Simulation summary

CHGNet 0.3.0 (machine-learned potential) gives Mo₂N (I4₁/amd, no. 141) (biaxial ε_∥ = +1.2%, (001) plane) an average volume per atom of 12.2 Å³ per atom. In the lab, unstrained Mo2N (I41/amd) shows a volume of 11.76 Å³/atom (diffraction).
PET-MAD-S 1.6 (machine-learned potential) predicts that Ta₃VO₁₀ (Pm, no. 6) (biaxial ε_∥ = -0.75%, (100) plane) has an average volume per atom of 13.2 Å³ per atom.
DFT-LDA predicts that AuLi₂AsTe₄ (P-42m, no. 111) has an average volume per atom of 28.9 Å³ per atom.
GGA-PBEsol gives HgZnS₂ (P4/mmm, no. 123) an E_f of -0.23 eV atom⁻¹.
GGA-PBEsol gives Mg₆S₂SeTe₃ (Cm, no. 8) a hole effective mass (harmonic mean over directions) of 0.827 m0.
DFT-LDA predicts that 4H diamond (C) (P63/mmc) has an elastic constant C33 of 1326 GPa, an elastic constant C44 of 500.5 GPa, a ν (Hill average) of 0.073, a Vickers hardness predicted by an empirical model of 83.52 GPa, a polycrystalline longitudinal sound velocity of 18.24 km/s and a polycrystalline shear wave velocity of 12.38 km/s. Experimentally, C (diamond, Fd-3m) has a Poisson's ratio of 0.07 (indenter), a microindentation hardness of 100 GPa, a longitudinal speed of sound of 18000 m/s (average value) and a transverse speed of sound of 12.3 km/s (derived from measured elastic constants).
SevenNet-l3i5+D3(BJ) (machine-learned potential) gives SrBi₂SnO₆ (R32, no. 155) an E_f of -1.56 eV atom⁻¹.
GGA-PBEsol gives HgMgS₂ (P6₃mc, no. 186) a mass density of 5.000 g cm⁻³, a nearest-neighbor distance averaged over all atoms of 2.477 Å, a unit cell dimension a of 4.092 Å, a unit cell dimension c of 13.24 Å and a mean Mg-site bond distance (CN = 4) of 2.462 Å.
DFT-LDA predicts that InAl₂BP₄ (R3m, no. 160) (lattice fixed to that of InAl₂BAs₄) has a nearest-neighbor distance averaged over all atoms of 2.301 Å and a mean distance between the P site and its first-shell neighbors of 2.381 Å.
PBE+U gives EuOs₂C₂ (Fddd, no. 70) a calculated E_g sampled on the k-grid (possibly larger than the full-zone gap, set to 0 when less than 0.1 eV) of 0.00 eV.
HSE gives Cr3MnSe4 (P2/m) (+3.6% uniaxial strain along [100]) a calculated energy gap of 0.00 eV.
mBJ predicts that 15R-SiC (R3m, no. 160) (biaxial ε_∥ = -0.5%, (0001) plane) has a m_e* of 0.39 m0. Experiment gives unstrained SiC (15R, R3m) an electron mass of 1 m_e.
r²SCAN gives HgMgSe₂ (P6₃mc, no. 186) a unit cell dimension a of 4.297 Å, a unit cell dimension c of 13.96 Å, a mass density of 5.694 g cm⁻³ and a nearest-neighbor distance averaged over all atoms of 2.606 Å.
GGA-PBEsol gives Fe₃Zn₄ (C2/m, no. 12) a magnetic moment per atom of 0.91 Bohr magnetons per atom.
SevenNet-l3i5 (machine-learned potential) predicts that rock-salt ScN (Fm-3m) has a K_0 of 199 GPa. In experiments on it, the bulk modulus is 221 GPa (powder, synchrotron XRD in a diamond anvil cell to 53.9 GPa).
rev-vdW-DF2 gives SnGeTe₂ (Pmn2₁, no. 31) (remark: doubtful) a DOS within ~0.2 eV of E_F of 0.039 states/eV per atom.
GGA-PBEsol gives GeSi₃O₈ (P-4, no. 81) ((001) plane strained biaxially by +2.4%, remaining dimensions unchanged) a nearest-neighbor distance averaged over all atoms of 1.636 Å, a minimum first-shell distance around O of 1.627 Å and a largest O–ligand distance in the first coordination shell of 1.735 Å.
vdW-DF-cx gives fcc Co a magnetic moment per atom of 1.60 Bohr magnetons per atom. In experiments on it, the saturation moment per atom is 1.751 μB (β).
PET-OMat-S (machine-learned potential) predicts that ScCd3C (Pm-3m) has an E_f of 0.75 eV atom⁻¹.
WC gives a sheet of SnSe (-2% biaxial strain in its plane) an electron affinity χ of 3.43 eV.
PET-OMAD-S (machine-learned potential) gives RuIr (P-6m2, no. 187) an E_f of -0.02 eV atom⁻¹.
GFN1-xTB (tight binding) predicts that NbSSe (P3m1, no. 156) (biaxial ε_∥ = +1.6%, (0001) plane) has a DOS within ~0.4 eV of E_F of 1.046 states/eV per atom, an elastic strain energy of 3.525 meV per atom and a ⟨σ_∥⟩ (tension positive) of 1.866 GPa.
GGA-PBEsol gives Cu₃PS₄ (Pmn2₁, no. 31) (remark: doubtful) a hole effective mass (harmonic mean over directions) of 0.677 m0.
WC predicts that RuO2 (Pa-3) (at 3 GPa) (remark: doubtful: it includes the strain energy of another functional's geometry) has an enthalpy difference with respect to the rutile structure of 26.49 meV per atom.
GGA-PBEsol gives sillimanite (Al₂SiO₅) (Pnma, no. 62) a m_e* of 0.42 m0.
CHGNet 0.3.0 (machine-learned potential) gives NaCl-type NaH (remark: without LO-TO splitting) a maximum zone-center phonon frequency (no LO-TO splitting) of 335 cm^-1. Measurements on NaH (Fm-3m) find a highest zone-centre phonon of 500.3 cm⁻¹ (powder, zone-centre TO phonon).
PET-OMat-S (machine-learned potential) gives Fe₆AlSbN₂ (Fm-3m, no. 225) an average volume per atom of 10.9 Å³ per atom.
GGA-PBE gives LaLuAl₂O₆ (Imm2, no. 44) (biaxial ε_∥ = -1.5%, (100) plane) a m_e* of 0.75 m0.
r²SCAN+rVV10 predicts that La4PdNiO8 (C2/m) (at 1.5 GPa) (remark: not the ground state) has a DOS within ~0.4 eV of E_F of 0.057 states/eV per atom, a spin polarization near the Fermi level of 15.66 % and a largest local spin magnetic moment μ_spin of 1.538 μB.
SevenNet-0 (machine-learned potential) predicts that Hg2BrI (I4mm) (+3% biaxial strain in the (110) plane, other dimensions held) has an elastic strain energy of 6.011 meV per atom and a ⟨σ_∥⟩ (tension positive) of 0.728 GPa.
GGA-PBEsol gives Sc₃InAlN₅ (I4mm, no. 107) (remark: doubtful: the gap is so narrow that the bands may be inverted) a hole effective mass (harmonic mean over directions) of 0.333 m0.
GGA-PBEsol predicts that Sc3Al2N5 (Immm) (+1% biaxial strain in the (001) plane) has an average volume per atom of 10.3 Å³ per atom.